Simulation summary

[HSE06-D3(BJ)//r2SCAN+rVV10] non-crystalline Ta2O5 with 4.7 surface OH groups per square nanometer, bis(dimethylamino)dimethylsilane adsorbed, 1.27 nm² cell (remark: not checked against measurements; one patch of a glass that a learned potential made; the slab has a lower form): molecular adsorption energy (negative if bound) = -1.48 eV
[r2SCAN+rVV10//rev-vdW-DF2] SiFI adsorbed on CsCl-type RuSi(110) with Ru/Si termination (remark: the same calculation in rev-vdW-DF2 missed its lab check): formation energy referenced to gas-phase HF, SiH4, HI and H2 = -3.17 eV
[PBE0-D3(BJ)//ωB97X-D3(BJ)] gas-phase EI fragmentation Al(OSiH3) + e⁻ → [SiH3O]⁺ (rearrangement ion) + Al + 2e⁻ (remark: not checked against measurements): thermochemical threshold at 0 K = 11.97 eV
[transition-state theory on rev-vdW-DF2//r2SCAN+rVV10] non-crystalline Al2O3 with 7.2 surface OH groups per square nanometer, reaction [C8H17S]* + MoCl5 → Cl* + [C8H17S]MoCl4 at a full inhibitor layer of 1-octanethiol (bound by OctSH + OH* → C8H17S* + H2O; 4.5 per nm²), 1.11 nm² cell, gas at 10 Pa (remark: not checked against measurements; from a constrained structure, not a true saddle; one patch of a glass that a learned potential made; the separated products may be too high; the slab has a lower form; the top may be a constrained point on the way into the layer; with estimated vibrations): log10 of the site-normalised net rate (s⁻¹) at 250 °C, parallel reactions not considered = -5.3, log10 of the site-normalised net rate (s⁻¹) at 400 °C, parallel reactions not considered = -4.2, log10 of the site-normalised net rate (s⁻¹) at 550 °C, parallel reactions not considered = -3.5
[PBEsol] LiAu3 (space group Pm-3m): lattice parameter a = 3.985 Å [observed: a = 3.973 Å (diffraction)]
[ωB97X-D3(BJ)] gaseous SiF3(OCH2CF3)⁻, doublet, anion of: trifluoro(2,2,2-trifluoroethoxy)silane (remark: the ion is at best metastable): zero-point energy correction = 1.517 eV
[HSE06 on r2SCAN geometries] amorphous In-Zn oxide (In:Zn = 1:2), O atom (bonded to 4 In; 2.78 Å from the defect) at an O vacancy holding one H (charge +1; as H on metal; the missing O was bonded to 1 In and 3 Zn; nearest metals Zn at 1.6 Å, Zn at 2.3 Å, In at 2.3 Å, Zn at 2.9 Å and Zn at 3.6 Å) (remark: such values missed their lab check; a learned potential made the glass; includes a lasting rearrangement of the glass): oxygen-17 quadrupolar coupling C_Q = 2.59 MHz
[RPBE//r2SCAN+rVV10] InP(110) + 2.7 F/nm² (adsorbed on the bare surface), reaction F(g) → F(surface), 1.47 nm² cell (remark: r2SCAN+rVV10 missed its lab check on metals; a rebuilt layer, which a real surface needn't reach): cumulative average reaction energy up to this coverage, starting from zero = -4.11 eV
[RPBE ΔSCF on r2SCAN+rVV10 geometries] pristine (001) facet of C54-type TiSi2, C atom (bonded to 2 H, C and S) of intact adsorbed EtSH, coverage 0.64 per nm² (remark: its lab check passed, but had no case like this; the thin slab distorts; the surface is metastable, as it has a lower form): carbon 1s electron binding energy below the Fermi level after calibration against a single experimental peak = 285.69 eV
[rev-vdW-DF2] Br in place of one Al atom in the top plane of the Al-terminated RuAl(100) surface (remark: this method missed its lab check on pure metals; metastable, as the impurity lies over 1 eV lower away from the site): substitution energy of Br for Al (Br referenced to gas-phase HBr minus ½ H2, Al to solid Al) = 1.76 eV, segregation energy E_seg with respect to the same type of site at a depth of 5.8 Å (negative if this site is favoured) = -2.56 eV
[PBE0-D3(BJ)] gaseous GaMe2Ph: closest Ga-C separation between the central atom and its ligands = 1.955 Å, maximum centre–ligand Ga–C bond distance = 1.960 Å, q_IAO of the central Ga = 0.90 e, Bader partial charge on the Ga centre = 1.32 e
[r2SCAN molecular dynamics] SiGe (space group F-43m), recoiling Ge atom, bonded to 4 Si, 144-atom cell at 0 K, kicked along [1 0.08 0.09], 55° from pointing at a bonded neighbour, on a line that passes 1.4 Å from the Si atom 4.4 Å ahead, one trajectory after a recoil of 20.6 eV: PKA displacement magnitude Δr(t = 667.76 fs) = 5.59 Å